First-principles data

Task: estimate the Meep, on r2SCAN result for V3Mn2Ru (P4/mmm, #123).
Answer: extinction ratio of the wire grid at 365 nm 44.2 dB and transmittance of the wire-grid polariser at a wavelength of 365 nm 62 %

Q: What does r2SCAN+rVV10 give for Hf3Zn5 (Cmmm, #65)?
A: The degree of current spin polarization (negative when minority-spin dominated) is 0.00 %, the r.m.s. velocity on the Fermi surface is 4.56 10⁵ m/s, the minimum directional plasma frequency is 3.26 eV, the resistivity–mean free path product is 18.0 10⁻¹⁶ Ω m², the (ρλ)_min (best transport axis) is 15.2 10⁻¹⁶ Ω m² and the resistivity times electron mean free path along the axis where the product is largest is 22.1 10⁻¹⁶ Ω m².

Q: What does r2SCAN give for Sc4Ge3O12 (P-1, #2)?
A: The bulk modulus B is 206 GPa.

Task: estimate the r2SCAN result for CdAlSbSe (R3m, #160).
Answer: lattice thermal conductivity κa at 300 K from r2SCAN BTE calculations 9.24 W/(m·K), b-axis κl at T = 300 K obtained by solving the BTE with the r²SCAN functional 9.24 W/(m·K), lattice thermal conductivity κL in the c direction at 300 K from the phonon BTE with the r2SCAN functional 7.64 W/(m·K), phonon mean free path at which the normalized cumulative κL reaches 0.5 (BTE with r2SCAN, T = 300 K) 75.7 nm, directionally averaged lattice thermal conductivity κl at 300 K for a monoisotopic composition (Peierls–Boltzmann equation, r2SCAN) 8.89 W/(m·K) and four-phonon (4ph) share of scattering among the phonons responsible for heat transport at 300 K from the Peierls–Boltzmann equation in r2SCAN 18.0 %

Q: What does r2SCAN give for ScCoGa3 (Pnma)?
A: The modulus of rigidity is 51 GPa and the E is 131 GPa.

Task: estimate the DD-RSH-CAM with spin-orbit coupling result for Lu2Zr2O7 (C2/m, #12).
Answer: calculated band gap 7.42 eV

Q: What does r2SCAN give for a (010) slab of SrVO2(PO4) (P21/c, #14)?
A: The surface energy σ is 0.59 J/m².

Q: What does r2SCAN give for NaAuBi (F-43m)?
A: The density ρ is 9.23 g/cm^3, the energy relative to competing phases is 19 meV/atom, the E_coh per atom is 2.56 eV atom⁻¹ and the density of states at the Fermi level is 0.45 per eV per atom.

Task: estimate the r2SCAN result for Rh6Sn3B2Bi2 (P-62m, #189).
Answer: formation enthalpy -0.11 eV atom⁻¹

Q: What does r2SCAN+rVV10 give for In3SbTe2 (indium antimony telluride) (I4/mmm, #139)?
A: The bulk modulus B is 54 GPa.

Q: What does r2SCAN give for Zr2AlN(10-10) (P63/mmc, #194)?
A: The surface energy σ is 1.61 J/m².

Task: estimate the r2SCAN+rVV10 result for the (20-1) surface of Sc5GeS5 (C2/m).
Answer: surface energy σ 0.84 J/m²

Task: estimate the r2SCAN+U result for BaFe(PO4)2 (C2/m, #12) (remark: the magnetic order is undecided).
Answer: highest magnetic moment on any atom 3.77 μ_B, magnetization 0.29 T, abs((N_↑ − N_↓)/(N_↑ + N_↓)) at EF 92 % and energy by which FM order is favored over the best competing order 2 meV per magnetic atom

Task: estimate the r2SCAN result for Sc9Ni5Ge8(013) (Immm, #71) (NSP calculation).
Answer: vacuum work function 3.81 eV

Task: estimate the r2SCAN+U result for LuWO4 (P2/c).
Answer: bulk modulus B 177 GPa

Q: What does r2SCAN give for HoAlO3 (holmium orthoaluminate) (Pnma, #62)?
A: The frequency of the highest optical mode at q = 0 neglecting LO–TO splitting is 739 cm⁻¹, the Raman efficiency of the most intense line between 120 and 400 cm⁻¹ is 23.2 10⁻⁹ per cm and steradian, the peak area of the strongest Raman mode in the 120–400 cm⁻¹ region normalized to the area of the entire spectrum is 21 % and the Raman efficiency summed over all non-longitudinal modes between 120 and 400 cm⁻¹ is 76.2 10⁻⁹ per cm and steradian.

Q: What does G0W0@r2SCAN give for A15 Mo3Ge (Pm-3n, #223)?
A: The G0W0 quasiparticle lifetime of electrons 2 eV above the Fermi level is 9.3 fs, the electron inelastic mean free path λ at 2 eV in the G0W0 approximation is 3.1 nm, the electron inelastic mean free path λ at 5 eV in the G0W0 approximation is 0.8 nm, the G0W0 quasiparticle lifetime of holes 2 eV below the Fermi level is 15.2 fs and the inelastic mean free path (IMFP) of 2 eV holes from G₀W₀ is 4.3 nm.

Q: What does r2SCAN give for NiAs2O4(110) (P42/mbc, #135)?
A: The ionization energy is 6.12 eV.

Q: What does r2SCAN+rVV10 give for Er2GaS (Cmcm, #63)?
A: The modulus of rigidity is 59 GPa and the E is 146 GPa.

Task: estimate the r2SCAN+rVV10 result for black zinc diphosphide.
Answer: atomic volume 19.4 Å3/atom
Experiment gives ZnP2 (P41212) a volume of 19.99 Å³/atom (diffraction).

Task: estimate the r2SCAN+rVV10 result for MnIrO4 (I41md, #109).
Answer: modulus of rigidity 108 GPa and E 286 GPa

Task: estimate the r2SCAN+U result for β-NiB4O7.
Answer: magnetic moment per atom 0.00 μB/atom

Q: What does HSE06 give for CaHfF6 (Fm-3m, #225)?
A: The calculated band gap is 9.53 eV.

Q: What does r2SCAN give for Hf2AlN MAX phase(10-10) (P63/mmc, #194)?
A: The surface energy σ is 1.74 J/m².

Task: estimate the r2SCAN+rVV10 result for Ba2SnBi2 (Immm).
Answer: magnetic moment per atom 0.00 μB/atom

Q: What does r2SCAN give for Zr3Al2O (P4/mbm, #127)?
A: The magnetic moment per atom is 0.00 μB/atom.

Q: What does Boltzmann equation in r2SCAN give for Sr2La2O5 (Cmce, #64)?
A: The relative coherence contribution to the lattice thermal conductivity at 300 K (BTE, r2SCAN) is 25.06 %, the lattice thermal conductivity anisotropy κ_max/κ_min at 300 K (r2SCAN) is 1.22, the smallest principal value of the lattice thermal conductivity tensor at 300 K calculated with the r²SCAN functional is 1.88 W/(m·K), the mean fractional phonon linewidth ⟨Γ/ω⟩ at T = 300 K from r²SCAN is 4.7 % and the lattice thermal conductivity (κxx + κyy + κzz)/3 at 300 K (r2SCAN, BTE) is 2.15 W/(m·K).

Q: What does r2SCAN give for Ca2GaSn (Amm2)?
A: The atomic volume is 28.3 Å3/atom.

Q: What does r2SCAN0 give for Ba3Dy4O9 (R32, #155) (remark: without LO-TO splitting)?
A: The ω_max(Γ) is 691 cm⁻¹.

Task: estimate the r2SCAN, at 300 K with vibrations result for ScCu2Al (Fm-3m).
Answer: vibrationally corrected r²SCAN volume at 300 K 14.81 Å3/atom

Task: estimate the r2SCAN result for PbGeO3 (lead metagermanate) (R-3, #148).
Answer: atomic volume 16.1 Å3/atom
As measured, PbGeO3 (P2/c) has a volume of 15.95 Å³/atom (diffraction).

Task: estimate the DD-r2SCANH with spin-orbit coupling result for BaZn2O3 (Cmc21).
Answer: calculated band gap 4.65 eV